Task: estimate the DFT-PBEsol result for MgAgAs-type ErAuSn.
Answer: unit cell dimension a 6.661 Å, density 10.85 g/cc, mean NN distance 2.884 Å and separation of the closest pair of atoms 2.884 Å
In experiments on it, a = 6.606 Å (diffraction).

Task: estimate the EV93 result for Te on the In site in CuAu-ordered CuInS2 (space group No. 115) (1 of 8 replaced).
Answer: total magnetization of the cell 1 Bohr magnetons and largest single-site spin moment (m_max) 0.230 Bohr magnetons

Task: estimate the r2SCAN+SOC result for YWN3 (space group No. 12).
Answer: formation energy per atom -1.1 eV atom⁻¹

Q: What does DFT-r2SCAN give for YbCdSn(10-10) (space group No. 189) (film 12.9 angstroms in thickness)?
A: The calculated band gap Eg is 0.0 eV.
In the lab, bulk YbCdSn (P-62m) shows a band gap of 0 eV (a metal, no gap).

Task: estimate the HSE06+D3(BJ) result for CdSn3Zn2O6 (space group No. 6).
Answer: calculated largest gap near EF 0.615 eV and calculated HOMO-LUMO gap 0.615 eV

Task: estimate the DFT-r2SCAN result for Au on the Ge site in A15 Nb3Ge (1 of 8 replaced).
Answer: substitutional energy 0.8 eV

Q: What does DFT-PBEsol give for Ba2CuSi2O7 (space group No. 113)?
A: The bulk modulus K is 91 GPa.

Q: What does MACE-MPA-0 (machine-learned potential) give for Al substituting for Si (site 1 of 4) in HfW2TiSi4 (space group Pm) (1 in 16) (remark: doubtful: it relaxed to a cell whose proportions differ from the given one's by over 8%)?
A: The substitutional energy is -0.3 eV.

Task: estimate the SOGGA result for the (101) surface of CaMg5Y4 (space group P4/mmm) (11.1 Å film).
Answer: DOS near EF (about ±0.2 eV) 1.251 states/eV per atom

Task: estimate the DFT-r2SCAN result for a 2D form of GaSF.
Answer: electron affinity 4.5 eV

Q: What does DFT-HSE06 give for Cl on the O site (6-fold site) in Sr6NbO8 (space group No. 139) (1 of 16 replaced)?
A: The DOS near EF (about ±0.4 eV) is 0.296 states/eV per atom.

Task: estimate the HSE12+SOC result for a (010) film of PbO2 (about 15 Å thick, with Se for the outermost O).
Answer: calculated band gap Eg 0.0 eV

Q: What does DFT (LDA) give for a neutral Ta-site vacancy (site 1 of 2) in HfTa2NbC4 (space group No. 25) (supercell size: 32 atoms) (remark: doubtful)?
A: The DOS near EF (about ±0.4 eV) is 0.273 states/eV per atom.

Task: estimate the DFT-PBEsol result for CuCoGaO4 (space group Imma) (remark: not the ground state).
Answer: DOS near EF (about ±0.4 eV) 0.622 states/eV per atom, spin polarization near the Fermi level -3.55 % and largest single-site spin moment (m_max) 2.376 Bohr magnetons

Q: What does LDA+U give for Mg2PbMnO6 (space group No. 146)?
A: The largest single-site spin moment (m_max) is 2.976 Bohr magnetons.

Task: estimate the r2SCAN+SOC result for the (11-20) surface of Ca2AgAuAs2 (space group P-6m2) (8.8 Å film).
Answer: electron affinity 3.5 eV

Q: What does DFT-r2SCAN give for BaIrAlO6(11-20) (space group No. 149) (film 5.1 angstroms in thickness)?
A: The calculated min. direct gap is 1.162 eV.

Task: estimate the HISS result for Cu on the Bi site in Bi2O2Te (space group No. 139) (1 of 10 replaced).
Answer: total magnetization of the cell 1.777 Bohr magnetons and largest single-site spin moment (m_max) 0.754 Bohr magnetons

Task: estimate the r2SCAN+SOC result for Bi substituting for Pd in B2 PdCu (space group Pm-3m) (1 in 16) (remark: doubtful: it includes the strain energy of another functional's geometry).
Answer: substitutional energy 0.6 eV

Q: What does DFT-r2SCAN give for a neutral H interstitial in CaMg8Cu4 (space group No. 12) (26 atoms per supercell, pure elements as reference)?
A: The formation energy E_f is -0.3 eV.

Q: What does BEEF-vdW give for a neutral Hf-site vacancy (next to 2 S, 2 Se and 2 Te) in Hf4SSe6Te (space group No. 8) (supercell size: 36 atoms)?
A: The calculated HOMO-LUMO gap is 0.000 eV.

Q: What does DFT-r2SCAN give for TiMo2 (space group Fd-3m)?
A: The DOS near EF (about ±0.4 eV) is 0.615 states/eV per atom.

Task: estimate the DFT-PBEsol result for neutral antisite Mn on the Ga sublattice in MoMnGaN (space group No. 164) (supercell size: 32 atoms).
Answer: mean outward relaxation of the nearest neighbours around the defect 0.007 Å and max. displacement of host atoms 0.038 Å

Task: estimate the r2SCAN+SOC result for neutral interstitial La in La5Ag2In (space group No. 140) (32 atoms per supercell, pure elements as reference) (remark: doubtful: it includes the strain energy of another functional's geometry).
Answer: formation energy E_f 1.0 eV